Simulation summary

formula, space group, case, method, remark, V/N [Å³/atom], experiment
cobalt(III) chloride, P3212, -, rVV10, "doubtful: the cells may differ in a second way, such as a distortion that only some of them made, so their differences needn't come from the stated change", 20.7, -
Sc2YBAs4, Pmmm, at 5 GPa, CHGNet 0.3.0 (machine-learned potential), -, 19.4, -
CsCl-type AuZn, -, at 4 GPa, PET-OMat-S (machine-learned potential), -, 15.6, AuZn (Pm-3m) at ambient pressure: volume 15.58 Å³/atom (diffraction)
Cd3HgTe4, R3m, -, Stillinger-Weber (force field), -, 33.9, -
ruthenium diboride, Pmmn, +1.6% biaxial strain in the (001) plane, PBEsol, -, 9.1, unstrained RuB2 (Pmmn): volume 8.97 Å³/atom (diffraction)
omeiite (OsAs2), Pnnm, -, PBE, -, 17.4, volume 16.82 Å³/atom (diffraction)
TaRe, P4/nmm, -, LAK, -, 16.8, -
ZnHgTe2, P-4m2, +1% biaxial strain in the (001) plane, Stillinger-Weber (force field), -, 31.2, -